{"compound": "tetragonal PdNi2Ga", "space_group": "P4/mmm", "system": "(110) biaxial strain, ε = -1.6%", "method": "GGA-PBEsol", "average volume per atom [Å³ per atom]": 12.0}
{"compound": "trigonal InAl5As3Bi3", "space_group": "P3m1", "method": "vdW-DF-cx", "average volume per atom [Å³ per atom]": 28.3}
{"compound": "orthorhombic Hf2ZrTi3Nb3Ga3", "space_group": "Cmm2", "method": "r²SCAN", "average volume per atom [Å³ per atom]": 18.0}
{"compound": "YCo2Ge2", "space_group": "I4/mmm", "system": "+1.5% biaxial strain in the (001) plane", "method": "MACE-MPA-0 (machine-learned potential)", "average volume per atom [Å³ per atom]": 16.2}
{"compound": "chalcopyrite CdGeP2", "method": "optB88-vdW", "average volume per atom [Å³ per atom]": 23.5, "measured": "volume 22.15 Å³/atom (diffraction)"}
{"compound": "Zr3Zn", "space_group": "I4/mmm", "method": "GGA-PBEsol", "average volume per atom [Å³ per atom]": 19.8}
{"compound": "orthorhombic BaSrIr2Ge6", "space_group": "Amm2", "method": "LDA", "average volume per atom [Å³ per atom]": 19.9}
{"compound": "tetragonal Hf2ZrGeO8", "space_group": "I-4", "method": "AM05", "average volume per atom [Å³ per atom]": 10.7}
{"compound": "NiCu4", "space_group": "I4/m", "system": "-1.2% biaxial strain in the (001) plane", "method": "HSE06", "average volume per atom [Å³ per atom]": 11.5}
{"compound": "CaMgAgY", "space_group": "F-43m", "system": "+2.4% uniaxial strain along [110]", "method": "PET-OMat-S (machine-learned potential)", "average volume per atom [Å³ per atom]": 26.7}
{"compound": "hexagonal MgRhGa", "space_group": "P-62m", "method": "GGA-PBEsol", "average volume per atom [Å³ per atom]": 16.0}
{"compound": "trigonal NaAgLiRhH6", "space_group": "P3m1", "method": "r2SCAN+D3(BJ)-ATM", "average volume per atom [Å³ per atom]": 11.2}
{"compound": "ZnTiO3", "space_group": "P-1", "system": "+1% biaxial strain in the (001) plane", "method": "rigid-ion Morse (force field)", "average volume per atom [Å³ per atom]": 14.2}
{"compound": "trigonal Mg2Pd3Sb", "space_group": "P-3m1", "system": "(0001) biaxial strain, ε = +1.2%", "method": "r2SCAN+SOC", "average volume per atom [Å³ per atom]": 16.8}
{"compound": "monoclinic ordered Zn0.5Hg0.5O", "space_group": "C2/c", "system": "(001) biaxial strain, ε = -3%", "method": "CHGNet 0.3.0 (machine-learned potential)", "average volume per atom [Å³ per atom]": 13.7}
{"compound": "PtCuS2", "space_group": "Pmna", "method": "MS-PBEl", "average volume per atom [Å³ per atom]": 18.4}
{"compound": "Ti2MoAl", "space_group": "Fm-3m", "method": "LDA", "average volume per atom [Å³ per atom]": 15.1}
{"compound": "cubic RbTaF3", "space_group": "Pm-3m", "method": "PET-OMAD-S (machine-learned potential)", "average volume per atom [Å³ per atom]": 15.6}
{"compound": "tetragonal YTaGa", "space_group": "P4/nmm", "method": "GGA-PBEsol", "average volume per atom [Å³ per atom]": 21.1}
{"compound": "monoclinic NbP2", "space_group": "C2/m", "system": "(001) biaxial strain, ε = +0.5%", "method": "r²SCAN", "average volume per atom [Å³ per atom]": 16.2}
{"compound": "rhombohedral CsClF6", "space_group": "R-3m", "method": "LDA", "average volume per atom [Å³ per atom]": 15.8}
{"compound": "tetragonal Y2BiO2", "space_group": "I4/mmm", "system": "+3% uniaxial strain parallel to [100]", "method": "r²SCAN", "remark": "doubtful: the k-mesh, or the interpolation on it, may be too coarse", "average volume per atom [Å³ per atom]": 20.4}
{"compound": "orthorhombic B4P3Sb", "space_group": "Amm2", "method": "r2SCAN+D3(BJ)-ATM", "average volume per atom [Å³ per atom]": 13.1}
{"compound": "tetragonal GaPSe4", "space_group": "P-42c", "system": "at 1 GPa", "method": "r2SCAN+D3(BJ)", "average volume per atom [Å³ per atom]": 26.2}
{"compound": "rhombohedral B7P2N3Sb2", "space_group": "R3m", "method": "r²SCAN", "average volume per atom [Å³ per atom]": 10.9}
{"compound": "orthorhombic Ta2O5", "space_group": "Pmmn", "method": "r2SCAN+D3(BJ)", "average volume per atom [Å³ per atom]": 13.7, "measured": "Ta2O5 (Pmmm): volume 12.73 Å³/atom (diffraction)"}
{"compound": "YAgAuIn", "space_group": "I-4m2", "method": "r²SCAN", "average volume per atom [Å³ per atom]": 20.9}
{"compound": "rhombohedral In3GaPSb3", "space_group": "R3m", "system": "at 1 GPa", "method": "r²SCAN", "average volume per atom [Å³ per atom]": 30.6}
{"compound": "monoclinic SiAs", "space_group": "C2/m", "system": "at 1.5 GPa", "method": "HSE06+D3(BJ)", "average volume per atom [Å³ per atom]": 20.4}
{"compound": "Mg2PtAuSb2", "space_group": "P-4m2", "method": "LDA", "average volume per atom [Å³ per atom]": 20.8}
{"compound": "PbTe3", "space_group": "P4/mmm", "method": "MS-PBEl", "average volume per atom [Å³ per atom]": 33.1}
{"compound": "orthorhombic Ni3Au3Pd2", "space_group": "C222", "method": "r²SCAN", "average volume per atom [Å³ per atom]": 14.5}